- C5 Hf6 N2 Ti1 (space group Cm), neutral vacant N site (next to 3 Hf and 3 Ti), supercell size: 42 atoms, reference: pure elements: r2SCAN+rVV10 (remark: doubtful: it includes the strain energy of another functional's geometry) defect formation enthalpy ΔH_f 3.04 eV
- AlB2-type ScZn2, (11-20) facet, film thickness 8.6 Å: DFT-r2SCAN average nearest-neighbor distance ⟨d_NN⟩ 2.635 angstrom, slab thickness d between the centres of the outermost atoms 6.530 angstrom, min. internuclear distance 2.457 angstrom
- B1 La1 Pt3 (space group Pm), neutral B-on-Pt antisite defect (12-fold site), supercell size: 30 atoms, reference: pure elements: SG4 (remark: doubtful: it includes the strain energy of another functional's geometry) defect formation enthalpy ΔH_f 3.37 eV
- In2 Pd1 Sn4 Sr2 (space group I4/mmm), (101) facet, film thickness 17.0 Å: r2SCAN+D3(BJ)-ATM specific surface energy 0.63 J m⁻²
- In1 La1 Mg1 Sr1 (space group P4mm), (110) facet, film thickness 5.6 Å: DFT-HSE06 electron work function 2.85 eV
- F4 Nb1 O1 Tl1 (space group C2), substitutional Zr on the Nb site, 1-in-4 replacement: DFT-PBEsol energy of substitution 0.62 eV
- ZnAl2Se4 (space group P-42m), Ga substituting for Zn, 1 in 8: DFT-HSE06 calculated max. energy gap near E_F 2.026 eV, calculated electronic gap between occupied and empty levels 0.414 eV, total magnetic moment per cell 1 Bohr magnetons, maximum local spin moment 0.249 Bohr magnetons [measured: undoped ZnAl2Se4 (I-4): band gap = 3.52 eV (13 K, optical energy gap)]
- CaHfN2 (space group R-3m), (11-20) surface, 11.4 Å film: DFT-r2SCAN ionization energy 3.17 eV
- HfMoO4 (space group I41/amd), Cr substituting for Mo, 1 in 4: DFT-HSE06 (remark: doubtful: it includes the strain energy of another functional's geometry) energy of substitution 1.08 eV
- Pd7 Rh1 (space group Fm-3m), neutral vacant Rh site, 32-site supercell: MVS density of states N(E) averaged over approximately E_F ± 0.4 eV 1.769 states/eV per atom
- Co2 Ni2 Pt1, thin film exposing the (001) face, thickness ≈ 8 Å, indexed as {110} in the underlying tetragonal cell, Mn substituted for the outermost Co: DFT-r2SCAN density of states N(E) averaged over approximately E_F ± 0.2 eV 0.748 states/eV per atom, degree of spin polarisation around E_F -61.15 %, maximum local spin moment 4.192 Bohr magnetons
- Al5 Ni2 Zr1 (space group C2/m): PBEsol+DMFT maximum long-time d-shell magnetic moment in the paramagnetic phase 0.040 Bohr magnetons, largest instantaneous d-shell moment m_inst 0.923 Bohr magnetons